intermetallic HgZrPd (No. 129)
functional: SevenNet-l3i5 (machine-learned potential)
atomic volume: 20.7 Å^3/atom

CsKBrI (R3m)
functional: r2SCAN
atomic volume: 46.5 Å^3/atom

Ba2TiSnO6 (barium titanium tin oxide) (No. 225)
functional: MS1
atomic volume: 13.6 Å^3/atom

intermetallic RePt3 (No. 139)
functional: HISS
atomic volume: 14.6 Å^3/atom

ZrNiP (zirconium nickel phosphide) (No. 187)
functional: LDA
atomic volume: 14.1 Å^3/atom

AuCuIn2S4 (gold copper indium sulfide) (No. 82)
functional: r²SCAN+D3(BJ)
atomic volume: 22.3 Å^3/atom

Pb5C2Ge3 (No. 160), P = 4 GPa
functional: PBEsol
atomic volume: 24.5 Å^3/atom

TaMo3Au2 (Amm2)
functional: r2SCAN
atomic volume: 16.5 Å^3/atom

V2MoS5Te (P3m1)
functional: r²SCAN+rVV10
atomic volume: 18.9 Å^3/atom

intermetallic IrAl (No. 123)
functional: r2SCAN
atomic volume: 13.4 Å^3/atom

In2MnZnF6 (indium manganese zinc fluoride) (No. 225), (110) in-plane biaxial strain of +2%
functional: PBEsol
atomic volume: 14.6 Å^3/atom

intermetallic Nb4PdAg (No. 65)
functional: r²SCAN+SOC
atomic volume: 17.1 Å^3/atom

Al5C3N (No. 186)
functional: PET-OMAD-S (machine-learned potential)
atomic volume: 11.3 Å^3/atom
expt.: volume = 11.22 Å³/atom (diffraction)

Sn3TaC (tin tantalum carbide) (No. 221)
functional: r2SCAN
atomic volume: 19.7 Å^3/atom

ScSnTe (scandium tin telluride) (No. 129)
functional: LDA
atomic volume: 23.4 Å^3/atom

NiS (nickel sulfide) (No. 216)
functional: PBEsol
atomic volume: 15.3 Å^3/atom
expt.: NiS (R3m): volume = 13.96 Å³/atom (diffraction)

intermetallic CaCdBi (No. 139)
functional: optB86b-vdW
atomic volume: 28.0 Å^3/atom

intermetallic RhSn2 (No. 140), (110) in-plane biaxial strain of +3%
functional: PBEsol
atomic volume: 20.1 Å^3/atom
expt.: unstrained RhSn2 (I4/mcm): volume = 19.37 Å³/atom (diffraction)

Ga4SeTe5 (R-3m)
functional: rVV10
atomic volume: 27.2 Å^3/atom

GaAlPSb (P2221)
functional: r2SCAN
atomic volume: 24.5 Å^3/atom

BeZn2Ge3As6 (C2)
functional: r2SCAN
atomic volume: 21.5 Å^3/atom

CaIn2Si2 (calcium indium silicide) (No. 164)
functional: OFR2
atomic volume: 23.9 Å^3/atom

Y2AsTe (No. 166)
functional: r²SCAN-L
atomic volume: 26.8 Å^3/atom

intermetallic SrNiCu2 (No. 160)
functional: r2SCAN
atomic volume: 19.0 Å^3/atom

intermetallic ZrNbMo (No. 107)
functional: r²SCAN-L
atomic volume: 18.8 Å^3/atom

intermetallic Ni6Ga4AlSn (No. 139)
functional: r2SCAN
atomic volume: 12.5 Å^3/atom

CaGe2As2 (No. 12)
functional: LDA
atomic volume: 21.3 Å^3/atom

CdZn3S3Te (No. 8)
functional: r²SCANh
atomic volume: 23.0 Å^3/atom

NaAg3SiSe4 (No. 215)
functional: MS1
atomic volume: 29.6 Å^3/atom

NiC2N2SeS (Cm)
functional: BEEF-vdW
atomic volume: 18.3 Å^3/atom

CsCl-type AuZn
functional: r²SCAN+rVV10
atomic volume: 15.4 Å^3/atom
expt.: volume = 15.48 Å³/atom (diffraction)

ScZn3 (Fm-3m)
functional: LDA
atomic volume: 14.6 Å^3/atom